First-principles data

evGW@r2SCAN predicts that HfSnS₃Se (space group #6) has a calculated band gap of 1.14 eV. r²SCAN predicts that CrB-type NbB (space group #63) (+3% equibiaxial strain in (010)) has a volume of 12.0 Å³/atom. When unstrained NbB (Cmcm) is measured, the volume is 11.39 Å³/atom (diffraction). MS-PBEl gives ZrIn₃ (space group #139) (+1.2% equibiaxial strain in (001)) a density of states within about 0.2 eV of the Fermi level of 0.376 states/eV per atom, a mean Fermi velocity of 6.164 10⁵ m/s, an energy relative to the unstrained cell of 3.712 meV/atom and a mean in-plane stress, positive in tension of 2.185 GPa. GGA-PBEsol predicts that Mg₃ZnSi₂O₈ (space group #166) has a long-wavelength refractive index (mean over directions) of 1.829 and a birefringence (extraordinary less ordinary index) of -0.032. SCAN+rVV10 predicts that anti-CdI2-type Ta₂C (+0.8% equibiaxial strain in (11-20)) (remark: doubtful) has a mean Fermi velocity of 4.358 10⁵ m/s. B3PW91 gives BaTiF₆ (space group #166) (+1.2% [11-20] uniaxial strain) a calculated band gap of 6.85 eV. r²SCAN predicts that SrCaPt₂Mg (space group #44) has a density of 7.712 g/cm³, a mean distance to the nearest neighbour of 2.862 Å, a lattice constant a of 4.339 Å, a lattice constant b of 5.896 Å, a lattice constant c of 9.127 Å and a mean distance from the Mg site to its 4 nearest neighbours of 2.680 Å. r²SCAN predicts that Cs₂NaTaTe₄ (space group #121) has a formation energy of -0.95 eV/atom.